Computed values

Formula  Space group  System  Method  Remark  Result  experiment
AlSc₂N₃(001) surface  I4/mmm  6.5 Å slab  r2SCAN+rVV10  doubtful: it includes the strain energy of another functional's geometry  surface energy γ 1.3 J m⁻²  -
TiHfCN  R3m  (11-20) surface, 4.7 Å film  GGA-PBEsol  -  electron work function 3.3 eV  -
ReO3-type WO₃  -  neutral oxygen self-interstitial, cell size N_atoms = 32  r²SCAN  -  total spin moment per cell 2 Bohr magnetons; largest single-site spin moment (m_max) 1.627 Bohr magnetons  -
NbFeCoSi(110) surface  F4̄3m  4.1 Å slab  GGA-PBEsol  -  surface energy γ 2.2 J m⁻²  -
AgCoAl  I4mm  neutral silver vacancy, cell size N_atoms = 27  r²SCAN  -  D(E) averaged from about 0.4 eV below to about 0.4 eV above E_F 0.564 states/eV per atom  -
Ge3Si3N8  R3  Se substituting for N (next to 3 Si), 1 in 16  GGA-PBEsol  -  cell length a 9.643 angstrom; lattice parameter c 5.800 angstrom; mean distance between the dopant and its 3 nearest neighbours 2.292 angstrom; change in average atomic volume 6.510 %  -
HfTiTe₁₀  Amm2  2D sheet, 2 monolayers  PBE+D3(BJ)  -  electron work function 4.5 eV  -
SnSi₂Ge₃(100) surface  I4̄m2  6.1 Å thick hydrogen-passivated film  HSE06@PBE  -  computed minimum direct energy gap 1.675 eV  -
CdCl2-type CoCl₂  -  2D sheet, 3 monolayers  LDA+U  -  net magnetic moment μ 1.0 μB/atom  -
Sn2Pt2S3Se5  -  sheet  GGA-PBEsol  doubtful  E_vac − E_VBM 6.0 eV  -
W₂Mo₃  C2/m  -  GGA-PBEsol  -  closest atom–atom distance 2.716 angstrom  -
rutile GeO2  P42/mnm  (001) surface, 5.8 Å film  GGA-PBEsol  -  E_vac − E_VBM 7.8 eV  -
In₃Al₂P₂As₃(112̄0) surface  R3m  8.3 Å slab  HSE  -  computed band gap 2.0 eV  -
Mg₃Zn₂O₅(100) surface  C2/m  4.4 Å slab  SevenNet-l3i5 (machine-learned potential)  -  surface energy γ 2.2 J m⁻²  -
wurtzite AlAs  P63mc  -  GGA-PBE  -  cell length a 4.042 angstrom; theoretical density 3.602 g/cm³; avg. NN distance r_NN 2.478 angstrom; Al–neighbour distance averaged over the 4 closest atoms 2.480 angstrom  AlAs (F-43m): density 3.79 g/cm³ (298 K)
Mg₃ZnS₄  P4̄3m  -  GGA-PBE  -  theoretical density 2.479 g/cm³; avg. NN distance r_NN 2.411 angstrom; cell length a 5.631 angstrom; Zn–neighbour distance averaged over the 4 closest atoms 2.383 angstrom; Mg–neighbour distance averaged over the 4 closest atoms 2.457 angstrom  -
HfS₃  P2₁/m  2D sheet, 2 monolayers  HSE06@PBE  -  E_vac − E_VBM 6.4 eV  -
CaGa2  P63/mmc  -  GGA-PBEsol  -  E_f -0.6 eV/atom  formation enthalpy -0.402 eV per atom (give or take 0.05, at 298 K, by liquid-gallium solution calorimetry)
B1 LaTe(110) surface  -  11.3 Å slab  r²SCAN  -  surface energy γ 0.8 J m⁻²  -
Ga₆TeSe₃S₂  Cm  -  PET-MAD-S 1.6+D3(BJ) (machine-learned potential)  -  polycrystalline shear modulus in the Voigt-Reuss-Hill approximation 19.28 GPa; VRH-averaged elastic modulus E 47.85 GPa; ν_H 0.241  -
KNa₃Ga₆  I4mm  -  r²SCAN  -  cell volume per atom 24 Å3/atom  -
ThRhSi₃(100) surface  I4mm  6.4 Å slab  r2SCAN+SOC  -  electron work function 3.9 eV  -
In₄GaP₂Sb₃  Cm  -  GGA-PBEsol  -  cell volume per atom 29 Å3/atom  -
Nb  -  (001) film, about 10 Å thick  GGA-PBE  -  D(E) averaged from about 0.2 eV below to about 0.2 eV above E_F 1.028 states/eV per atom  -